Simulation summary

formula, space group, case, experiment, method, remark, result
tetragonal barium titanium oxide, "P4mm, No. 99", (001) plane strained biaxially by -0.75%, unstrained BaTiO3 (P4mm): volume = 12.86 Å³/atom (diffraction), PET-OMAD-S (machine-learned potential), -, volume 12.7 Å3/atom
Zn2Ti Laves phase, -, -, -, r2SCAN, doubtful: it includes the strain energy of another functional's geometry, heat of formation -0.21 eV atom⁻¹
hexagonal yttrium monoantimonide (YSb), "P6_3/mmc, No. 194", -, YSb (Fm-3m): volume = 29.28 Å³/atom (diffraction), PBEsol, -, volume 29.6 Å3/atom
PtAgCuIn, Pmmm, -, -, AM05, -, mean density of states in a window of roughly ±0.2 eV centred on EF 0.374 states/eV per atom; average Fermi velocity 7.841 10⁵ m/s
hexagonal SnAlAu2, "P-6m2, No. 187", "ε_[0001] = -2.25%, uniaxial", -, PBEsol, -, mean density of states in a window of roughly ±0.2 eV centred on EF 0.290 states/eV per atom; average Fermi velocity 10.73 10⁵ m/s
cubic LaC6, "Pm-3m, No. 221", -, -, PBEsol, -, lowest optical phonon frequency at Γ (imaginary shown as negative) -693.3 cm-1
rhombohedral NbZrCN, "R3m, No. 160", +3% axial strain along [11-20] at fixed cross-section, -, PBEsol, -, calculated energy band gap 0.00 eV
orthorhombic KCO2, "Pbam, No. 55", sheared by +1.5% between the [010] and [001] axes, -, revPBE, -, average electron effective mass 1.65 m_0
wurtzite indium mononitride, "P6_3mc, No. 186", -, "C12 = 104 GPa (wurtzite, 300 K); InN (P63mc): C11 = 225 GPa (film, grazing-incidence inelastic x-ray scattering), C13 = 108 GPa (film, grazing-incidence inelastic x-ray scattering), C33 = 265 GPa (film, grazing-incidence inelastic x-ray scattering)", MACE-MPA-0 (machine-learned potential), -, VRH shear modulus G 52.08 GPa; Hill Young's modulus EH 135.4 GPa; elastic tensor component C11 189.4 GPa; elastic tensor component C12 87.87 GPa; elastic tensor component C13 69.50 GPa; elastic tensor component C33 183.3 GPa
monoclinic IrTiBr6, "C2, No. 5", -, -, PBE+D3(BJ), -, volume 26.4 Å3/atom
trigonal Ga3NPAs, "P3m1, No. 156", -, -, PBEsol, -, mean density of states in a window of roughly ±0.2 eV centred on EF 0.088 states/eV per atom
hexagonal Rb4PCl, "P-6m2, No. 187", -, -, PET-MAD-S 1.6 (machine-learned potential), -, lowest optical phonon frequency at Γ (imaginary shown as negative) 32.69 cm-1